Simulation summary

GeP (germanium monophosphide) in R3m, #160 by r²SCAN+D3(BJ) → mean density of states in a window of roughly ±0.2 eV centred on EF 0.023 states/eV per atom
antifluorite lithia, -4.5% (110) biaxial strain, out-of-plane dimension fixed by DFT-HSE06 → calculated Eg 6.74 eV; vs observed: unstrained Li2O (Fm-3m): band gap = 8.0 eV
ordered Sr₀.₂₅Ca₀.₇₅Ge in Cm, #8, uniaxial strain ε = -1% along [100] by DFT-HSE06 → mean density of states in a window of roughly ±0.2 eV centred on EF 0.317 states/eV per atom, total energy per atom referenced to zero strain 0.575 meV per atom, σ (uniaxial, tension positive) -0.722 GPa
Nb₃W₂Mo₄ in P3̄m1, #164 by SCAN (remark: doubtful) → mean density of states in a window of roughly ±0.2 eV centred on EF 0.540 states/eV per atom
HfPt2Ga in P63/mmc by DFT-HSE06 (remark: without LO-TO splitting) → maximum zone-center phonon frequency (no LO-TO splitting) 226 1/cm
ordered CaSe₀.₂₅S₀.₅Te₀.₂₅ in Pmmm, #47 by PET-MAD-S 1.6 (machine-learned potential) → wavenumber of the lowest-lying optical phonon at the Brillouin zone centre (negative if imaginary) 77.85 1/cm
MAX-phase Ta₂GaC, (0001) biaxial strain, ε = -2.4% by AM05 → mean density of states in a window of roughly ±0.2 eV centred on EF 0.349 states/eV per atom, total energy per atom referenced to zero strain 17.39 meV per atom, average of the two in-plane principal stresses (tension taken as positive) -8.668 GPa
BeCdHgTe₃ in P3m1, #156 by PET-OMat-S (machine-learned potential) → wavenumber of the lowest-lying optical phonon at the Brillouin zone centre (negative if imaginary) 23.83 1/cm, isotropic average of the lattice thermal conductivity tensor at room temperature 1.251 W m-1 K-1, lattice contribution to the thermal conductivity normal to the c axis at room temperature 1.400 W m-1 K-1, κL,c(300 K) 0.951 W m-1 K-1, directionally averaged lattice thermal conductivity at room temperature without isotope scattering 1.259 W m-1 K-1
Sr₂SiF₈ in C2/m, #12, uniaxial strain ε = +2% along [001] by r²SCANh → volume per atom 14.2 Å^3/atom
MnFe2Si in Fm-3m by DFT-HSE06 (remark: doubtful: the cells may be in different spin or electronic states, so their differences needn't come from the stated change) → mean density of states in a window of roughly ±0.2 eV centred on EF 0.659 states/eV per atom, spin polarization P close to the Fermi level -60.35 %, largest local magnetic moment (spin contribution) 3.411 μB
BaN₂ (barium diazenide) in I4/mmm, #139, with the lattice vectors of SrN₂ by DFT-PBEsol (remark: doubtful: two programs disagree under PBEsol) → average vF 6.403 10⁵ m/s
delta-Al₃Ni₂ in P3̄m1, #164 by GAM → mean density of states in a window of roughly ±0.2 eV centred on EF 0.294 states/eV per atom
TiPt₂S₃Se₃ in Cm, #8, (001) biaxial strain, ε = -1.5% by r²SCAN+D3(BJ) → a 17.75 Å, lattice parameter b 3.520 Å, unit cell dimension c 5.830 Å, crystal density 7.035 g/cm3, average nearest-neighbor distance 2.403 Å, shortest S–neighbor distance in the first coordination shell 2.319 Å
Rb2AuCuSe2 in C2/m, +2% uniaxial strain along [100] by DFT-r2SCAN → a 15.59 Å, lattice parameter b 5.090 Å, unit cell dimension c 5.240 Å, crystal density 4.710 g/cm3, average nearest-neighbor distance 2.736 Å, shortest Au–neighbor distance in the first coordination shell 2.470 Å
Cd₄SnSe₅ in I4/mmm, #139 by MACE-MPA-0 (machine-learned potential) → incompressibility 53 GPa
Mn2B in I4/mcm, at 8 GPa by HSE12s → calculated Eg 0.00 eV; vs observed: Mn2B (phase not stated) at ambient pressure: band gap = 0 eV (a metal, no gap)